{"formula": "CuAl2O4", "sg": "Fd-3m", "xc": "BEEF-vdW", "cell volume per atom [Å^3/atom]": 9.8, "experiment": "volume 9.40 Å³/atom (diffraction)"}
{"formula": "tetragonal zinc bromide", "sg": "I41/acd, #142", "xc": "PBE+D3", "cell volume per atom [Å^3/atom]": 29.0, "experiment": "volume 29.42 Å³/atom (diffraction)"}
{"formula": "defect chalcopyrite zinc thiogallate", "xc": "vdW-DF-cx", "cell volume per atom [Å^3/atom]": 20.5}
{"formula": "half-Heusler CoHfSb", "sg": "F-43m, #216", "xc": "DFT-PBE", "cell volume per atom [Å^3/atom]": 18.6}
{"formula": "cubic barium zirconate", "sg": "Pm-3m, #221", "xc": "DFT (LDA)", "cell volume per atom [Å^3/atom]": 14.3, "experiment": "volume 14.73 Å³/atom (diffraction)"}
{"formula": "orthorhombic bismuth zinc oxyborate", "sg": "Pba2, #32", "xc": "r²SCAN0", "cell volume per atom [Å^3/atom]": 12.0, "experiment": "volume 12.13 Å³/atom (293 K, diffraction)"}
{"formula": "monoclinic BiGeRbS4", "sg": "P21/c, #14", "xc": "revPBE", "cell volume per atom [Å^3/atom]": 32.6, "experiment": "volume 27.41 Å³/atom (153 K, diffraction)"}
{"formula": "cotunnite-type PbBr2", "sg": "Pnma", "xc": "rev-vdW-DF2", "cell volume per atom [Å^3/atom]": 30.6, "experiment": "volume 30.32 Å³/atom (diffraction)"}
{"formula": "rhombohedral antimony triiodide", "sg": "R-3, #148", "xc": "DFT (LDA)", "cell volume per atom [Å^3/atom]": 38.0, "experiment": "volume 42.20 Å³/atom (diffraction)"}
{"formula": "aragonite-type strontium carbonate", "xc": "HSE06+D3", "cell volume per atom [Å^3/atom]": 12.7, "experiment": "volume 12.95 Å³/atom (diffraction)"}
{"formula": "o-C3Fe7", "sg": "Pnma, #62", "xc": "RPBE", "cell volume per atom [Å^3/atom]": 9.3, "experiment": "volume 9.31 Å³/atom (diffraction)"}
{"formula": "cubic AgY", "sg": "Pm-3m, #221", "xc": "DFT (LDA)", "cell volume per atom [Å^3/atom]": 22.2, "experiment": "volume 23.52 Å³/atom (diffraction)"}
{"formula": "cadmium chromium selenide spinel", "xc": "SCAN", "cell volume per atom [Å^3/atom]": 22.4, "experiment": "volume 22.12 Å³/atom (diffraction)"}
{"formula": "T1-pentamolybdenum trisilicide", "xc": "r²SCAN0", "cell volume per atom [Å^3/atom]": 14.0, "experiment": "volume 14.17 Å³/atom (diffraction)"}
{"formula": "Sc5Si3", "sg": "P63/mcm", "xc": "HSE06+D3", "cell volume per atom [Å^3/atom]": 18.6}
{"formula": "sillenite-type Bi12GeO20", "xc": "DFT-PBE", "cell volume per atom [Å^3/atom]": 16.7, "experiment": "volume 15.82 Å³/atom (diffraction)"}
{"formula": "tetragonal lanthanum copper oxyselenide", "sg": "P4/nmm, #129", "xc": "DFT-HSE06", "cell volume per atom [Å^3/atom]": 18.2, "experiment": "volume 18.19 Å³/atom (diffraction)"}
{"formula": "NdAlGe", "sg": "I41md", "xc": "HSEsol", "cell volume per atom [Å^3/atom]": 21.6}
{"formula": "tetragonal rubidium dihydrogen phosphate", "xc": "PBE0", "cell volume per atom [Å^3/atom]": 13.3, "experiment": "RbH2PO4 (Fdd2): volume 13.04 Å³/atom (diffraction)"}
{"formula": "goslarite (ZnSO4·7H2O)", "xc": "HSE06+D3", "cell volume per atom [Å^3/atom]": 8.7}
{"formula": "C15 LaRu2", "sg": "Fd-3m", "xc": "MS2", "cell volume per atom [Å^3/atom]": 18.5, "experiment": "volume 19.49 Å³/atom (diffraction)"}
{"formula": "half-Heusler yttrium platinum antimonide", "xc": "RPBE", "cell volume per atom [Å^3/atom]": 24.7, "experiment": "volume 23.05 Å³/atom (diffraction)"}
{"formula": "tetragonal Br5RbSn2", "sg": "I4/mcm, #140", "xc": "DFT-PBEsol", "cell volume per atom [Å^3/atom]": 31.4}
{"formula": "Rh2Si", "sg": "Pnma", "xc": "RPBE", "cell volume per atom [Å^3/atom]": 13.7}
{"formula": "alamosite (lead metasilicate)", "xc": "rVV10", "cell volume per atom [Å^3/atom]": 15.2, "experiment": "volume 14.93 Å³/atom (diffraction)"}
{"formula": "cubic GaPd2Zr", "sg": "Fm-3m, #225", "xc": "vdW-DF-cx", "cell volume per atom [Å^3/atom]": 16.3}
{"formula": "Heusler GaHfNi2", "xc": "PET-OMATPES (a learned potential that was trained on r²SCAN), at its own relaxed structure and not DFT's", "cell volume per atom [Å^3/atom]": 13.6, "experiment": "volume 13.81 Å³/atom (diffraction)"}
{"formula": "monoclinic GeIn2Na2S6", "sg": "Cc, #9", "xc": "r²SCAN0", "cell volume per atom [Å^3/atom]": 25.5, "experiment": "volume 25.07 Å³/atom (293 K, diffraction)"}
{"formula": "rock-salt LaP", "sg": "Fm-3m", "xc": "HSEsol", "cell volume per atom [Å^3/atom]": 27.1, "experiment": "volume 27.18 Å³/atom (diffraction)"}
{"formula": "monoclinic BaS2Sn", "sg": "P21/c, #14", "xc": "DFT-PBEsol", "cell volume per atom [Å^3/atom]": 28.1, "experiment": "volume 28.57 Å³/atom (diffraction)"}
{"formula": "CaPtO3", "sg": "Cmcm", "xc": "rev-vdW-DF2", "cell volume per atom [Å^3/atom]": 11.5, "experiment": "volume 11.40 Å³/atom (diffraction)"}
{"formula": "hexagonal barium manganite", "sg": "P63mc, #186", "xc": "optB88-vdW", "cell volume per atom [Å^3/atom]": 13.5, "experiment": "BaMnO3 (P63/mmc): volume 13.03 Å³/atom (diffraction)"}